Simulation summary

Task: estimate the r²SCAN result for Se substituting for Br (next to 2 Ca and 1 Mn) in a sheet of Ca2MnBr6 (1 in 18).
Answer: theoretical widest gap near the Fermi level 1.820 eV and theoretical gap between filled and empty levels 0.861 eV

As measured, MgWO4 (P2/c) has an optical gap of 4.17 eV (at an unstated temperature, by ultraviolet–visible spectroscopy, on a sample made by solid-state reaction).
Task: estimate the TASK result for a Co atom occupying a W lattice site in wolframite-type magnesium tungstate (25% Co doping) (remark: doubtful).
Answer: theoretical widest gap near the Fermi level 1.038 eV

When undoped NiMoO4 (P2/c) is measured, the band gap is 1.7 eV (polycrystal, 295 K, optical reflectance edge).
Q: What does HLE17 give for a Bi atom occupying a Ni lattice site in wolframite-type nickel molybdate in P2/c (site fraction 1/4) (remark: not the ground state)?
A: The theoretical widest gap near the Fermi level is 1.056 eV and the theoretical gap between filled and empty levels is 0.000 eV.

Q: What does ωB97X give for a Zr atom occupying an I lattice site in potassium difluoroiodate (KIO2F2) in Pca21 (site fraction 1/4) (remark: doubtful: a hybrid seldom loses a moment, so this one has probably kept a false state from its start)?
A: The theoretical widest gap near the Fermi level is 5.160 eV, the theoretical gap between filled and empty levels is 0.000 eV, the net spin moment of the cell is 0.000 μB and the largest spin moment on one atom is 0.000 μB.

Task: estimate the revPBE0 result for stannite-type Cu2CdSnTe4 (remark: doubtful).
Answer: theoretical widest gap near the Fermi level 1.285 eV

In experiments on undoped Sc2O3 (Ia-3), the band gap is 6.0 eV (approximate).
Q: What does rVV10 give for a Pt atom occupying a Sc lattice site (site 3 of 3) in monoclinic scandium oxide (site fraction 1/12) (remark: doubtful)?
A: The theoretical widest gap near the Fermi level is 0.893 eV.

Task: estimate the HSE06 result for O substituting for Cl in CuH3NCl in I213 (1 in 8).
Answer: theoretical widest gap near the Fermi level 3.412 eV and theoretical gap between filled and empty levels 0.000 eV

Q: What does HSE06 give for Mg2CdZn2O5 in Imm2?
A: The theoretical widest gap near the Fermi level is 2.599 eV and the theoretical gap between filled and empty levels is 2.599 eV.

Task: estimate the GW (G₀W₀@PBEsol) result for a neutral Ga-on-Al antisite (site 2 of 4) in ordered In0.125Ga0.375Al0.5P in R3m (supercell size: 48 atoms).
Answer: theoretical widest gap near the Fermi level 1.572 eV and theoretical gap between filled and empty levels 1.572 eV

Task: estimate the HSE06 result for Pb1 S4 Tl2 Zr1 in C2/c.
Answer: theoretical widest gap near the Fermi level 1.490 eV and theoretical gap between filled and empty levels 1.490 eV

As measured, undoped Cu2ZnSnSe4 (tetragonal (kesterite or stannite), I-4) has a band gap of 0.95 eV (300 K, spectroscopic ellipsometry).
Task: estimate the HISS result for Mo substituting for Sn in Cu2ZnSnSe4 in I-42m (1 in 5).
Answer: theoretical widest gap near the Fermi level 1.401 eV, theoretical gap between filled and empty levels 1.401 eV, net spin moment of the cell 2 μB and largest spin moment on one atom 1.636 μB

In experiments on undoped W0.5Mo0.5S2 (alloy, P63/mmc), the band gap is 1.4 eV (photoluminescence at ambient conditions).
Q: What does HSE06+D3(BJ) give for a Sc atom occupying a Mo lattice site (site 1 of 2) in ordered W0.5Mo0.5S2 in Cm (site fraction 1/6) (remark: doubtful: the moment doesn't fit the electron count, so bands are partly filled on this k-mesh)?
A: The theoretical widest gap near the Fermi level is 0.241 eV, the theoretical gap between filled and empty levels is 0.000 eV, the net spin moment of the cell is 0.548 μB and the largest spin moment on one atom is 0.154 μB.

Task: estimate the r²SCAN result for a neutral He interstitial defect in Cl6 Cu2 In1 Tl1 in R-3 (supercell size: 40 atoms).
Answer: theoretical widest gap near the Fermi level 1.536 eV and theoretical gap between filled and empty levels 1.536 eV

As measured, undoped As1 O1 Y1 Zn1 (P4/nmm) has a band gap of 1.9 eV (optical).
Task: estimate the r²SCAN result for a neutral O self-interstitial in As1 O1 Y1 Zn1 in R-3m (supercell size: 32 atoms).
Answer: theoretical widest gap near the Fermi level 0.872 eV and theoretical gap between filled and empty levels 0.872 eV

Task: estimate the AM05 result for a neutral Te-on-Zn antisite in ordered Cd0.5Zn0.5Te in P3m1 (supercell size: 36 atoms).
Answer: theoretical widest gap near the Fermi level 0.528 eV and theoretical gap between filled and empty levels 0.528 eV

Q: What does HSE06 give for Ge3 Hf1 O8 in P2/m?
A: The theoretical widest gap near the Fermi level is 3.476 eV and the theoretical gap between filled and empty levels is 3.476 eV.